## CaMgGe4O10 (P1, #1)
PBE results
V/N: 11.5 Å³ per atom

## BaPbS2 (R-3m, #166)
PBEsol results
V/N: 28.8 Å³ per atom

## In6Al (C2/m, #12)
PBE results
V/N: 26.1 Å³ per atom

## Th2Se3S3 (Pm, #6)
rVV10 results
V/N: 28.1 Å³ per atom

## MoTe2 (P21/m)
LDA results
V/N: 24.8 Å³ per atom
experimental value: MoTe2 (P63/mmc): volume = 24.96 Å³/atom (diffraction)

## MnCoNi2B2 (Fmm2, #42)
PBEsol results
V/N: 8.6 Å³ per atom

## MgZn5Al4N8 (C2)
r2SCAN results
V/N: 12.6 Å³ per atom

## AlGaP2 (P-4m2, #115)
r2SCAN results
V/N: 20.4 Å³ per atom

## VTiO4 (Cmmm)
PET-OMat-S (machine-learned potential) results
V/N: 10.5 Å³ per atom

## CoNi2Al3 (P-3m1)
EAM (force field) results
V/N: 11.5 Å³ per atom

## Mn2NiZn (P4/mmm, #123)
PBEsol results
V/N: 12.3 Å³ per atom

## BiSb (R3m, #160)
SevenNet-l3i5 (machine-learned potential) results
V/N: 34.5 Å³ per atom

## ω-Zr (P6/mmm)
PBEsol results
V/N: 22.2 Å³ per atom
experimental value: Zr (Im-3m): volume = 23.72 Å³/atom (diffraction)

## BC2N (P2221, #17)
MACE-MPA-0 (machine-learned potential) results
V/N: 6.0 Å³ per atom

## TiWNi2 (P4/mmm)
SevenNet-l3i5 (machine-learned potential) results
V/N: 13.4 Å³ per atom

## Hf3ZrO8 (P-42m, #111)
PBEsol+U results
V/N: 10.9 Å³ per atom

## FeNbSe4 (Cm, #8)
PBE+D3(BJ) results
V/N: 19.6 Å³ per atom

## CoPdNi6Ge4Si4 (Cm, #8)
PET-OMat-S (machine-learned potential) results
V/N: 13.2 Å³ per atom

## NbAs (Cc, #9)
PET-OMAD-S (machine-learned potential) results
V/N: 17.2 Å³ per atom
experimental value: NbAs (I41md): volume = 17.39 Å³/atom (diffraction)

## SbCrO3 (R32, #155)
PBE results
V/N: 12.6 Å³ per atom

## HfTi2VO8 (P-1, #2)
PBEsol results
V/N: 10.7 Å³ per atom

## Sc2InN3 (Pmmm, #47)
LDA results
V/N: 11.4 Å³ per atom

## Cd2ZnSTe2 (P3m1, #156)
PBEsol results
V/N: 28.6 Å³ per atom

## altaite (PbTe)
PBE results
V/N: 35.2 Å³ per atom
experimental value: volume = 33.60 Å³/atom (diffraction)